{"compound": "1T'-tantalum ditelluride", "space_group": "C2/m", "system": "under uniaxial strain of +2% in the [100] direction", "method": "r2SCAN", "density of states within about 0.2 eV of the Fermi level [states/eV per atom]": 0.324}
{"compound": "copper(I) iodide", "space_group": "P3m1", "method": "GLLB-SC", "hole mass (harmonic mean over directions) [m_e]": 0.596, "measured": "CuI (γ, F-43m): hole mass 1.4 m_e"}
{"compound": "HfN5Ti4", "space_group": "Immm", "system": "[010], [001] shear strain component = +3.6%", "method": "PBEsol", "density of states within about 0.2 eV of the Fermi level [states/eV per atom]": 0.408}
{"compound": "Ba2O6TeZn", "space_group": "Fm-3m", "system": "(001) biaxial strain, ε = +2%", "method": "PBE", "energy relative to the unstrained cell [meV/atom]": 3.447, "mean in-plane stress, positive in tension [GPa]": 1.790}
{"compound": "Al3PAs2", "space_group": "Cc", "method": "PET-OMAD-S (machine-learned potential)", "volume [Å³ per atom]": 22.0}
{"compound": "As4CdGeP2", "space_group": "P-6m2", "method": "PBE", "density of states within about 0.2 eV of the Fermi level [states/eV per atom]": 0.370}
{"compound": "AlAsS2Se2", "space_group": "P-4", "system": "under uniaxial strain of -2% in the [110] direction", "method": "PBE+D3(BJ)", "remark": "doubtful: the differences between the cells may be largely numerical noise or rounding", "electron effective mass [electron masses]": 0.74}
{"compound": "InSn4", "space_group": "Ccce", "method": "TPSS", "remark": "doubtful: it includes the strain energy of another functional's geometry", "formation energy [eV per atom]": 0.05}
{"compound": "sphalerite-type cadmium telluride", "method": "LDA", "volume [Å³ per atom]": 33.5, "measured": "volume 34.01 Å³/atom (diffraction)"}
{"compound": "FeCoMn2B4", "space_group": "Pm", "method": "SevenNet-l3i5 (machine-learned potential)", "lowest optical phonon at the zone centre (negative if imaginary) [cm⁻¹]": 163.8}
{"compound": "2H delafossite copper aluminum oxide", "system": "(0001) biaxial strain, ε = +1.2%", "method": "PBEsol+D3(BJ)", "energy relative to the unstrained cell [meV/atom]": 3.053, "mean in-plane stress, positive in tension [GPa]": 4.119}
{"compound": "SeTeZn2", "space_group": "P3m1", "method": "Stillinger-Weber (force field)", "elastic constant C44 [GPa]": 28.30, "Poisson's ratio (Hill average)": 0.316, "longitudinal speed of sound in a polycrystal [km/s]": 4.721, "transverse speed of sound in a polycrystal [km/s]": 2.447, "elastic Debye temperature [K]": 276.6}